First-principles data

* 24R-SiC (R3m), at 6 GPa: non-SCC DFTB (tight binding) atomic volume 10.3 Å3/atom [expt.: SiC (24-layer polytype, R3m) at ambient pressure: volume 10.37 Å³/atom (diffraction)]
* NaMg4LaP4 (P2/m): PBEsol+D3(BJ) calculated E_gap 0.92 eV
* InAl2BN4 (Pm): DFT (PBE) atomic volume 10.7 Å3/atom
* CrMnP2S6 (C2), +1.5% biaxial strain in the (001) plane: DFT-LDA largest local spin magnetic moment μ_spin 3.786 μ_B
* YSc2InN4 (I4/mmm): DFT (PBE) electron effective mass m* 0.32 m0
* Li2Eu (Fd-3m): DFT (PBEsol) DOS within ~0.2 eV of E_F 0.913 states/eV per atom, DOS spin polarization near E_F 49.68 %, largest local spin magnetic moment μ_spin 6.741 μ_B
* BaSrTi2O6 (P4/mmm): DFT (PBEsol) lattice parameter along the a axis 3.937 Å, lattice constant c 7.869 Å, volumetric mass density 5.674 g/cm³, mean nearest-neighbour distance 2.119 Å, smallest first-neighbour distance of strontium 2.737 Å, distance from strontium to the furthest atom in its first coordination sphere 2.784 Å
* Bi2TaSbO8 (Cm), +1.5% biaxial strain in the (010) plane: DFT (PBEsol) electron effective mass m* 1.02 m0
* In2AlP3 (P3m1), -1% biaxial strain in the (11-20) plane: DFT (PBE) atomic volume 24.1 Å3/atom
* Ag2PdSn (F-43m), on the lattice of Ag2NiSn: DFT (PBEsol) calculated E_gap 0.00 eV
* InAlBi2 (R-3m): DFT (PBE) DOS within ~0.2 eV of E_F 0.615 states/eV per atom, average Fermi velocity 8.136 10⁵ m/s
* Zr4Ti2NbN7 (R-3m), -1% biaxial strain in the (0001) plane: MACE-MPA-0 (machine-learned potential) atomic volume 11.2 Å3/atom
* Sr4SbNbO8 (C2/m): DFT (PBE) volumetric mass density 5.094 g/cm³, mean nearest-neighbour distance 2.186 Å, lattice parameter along the a axis 13.49 Å, b-axis length 4.220 Å, lattice constant c 8.381 Å, interaxial angle β in the conventional cell 108.7 deg
* GaAlAsSb (Pm): PBE0 calculated E_gap 1.35 eV
* SnSiGe2 (Fmm2), +2% biaxial strain in the (001) plane: optB88-vdW atomic volume 28.4 Å3/atom
* WMoO6 (P4/mmm), at 2.5 GPa: DFT (PBEsol) atomic volume 13.6 Å3/atom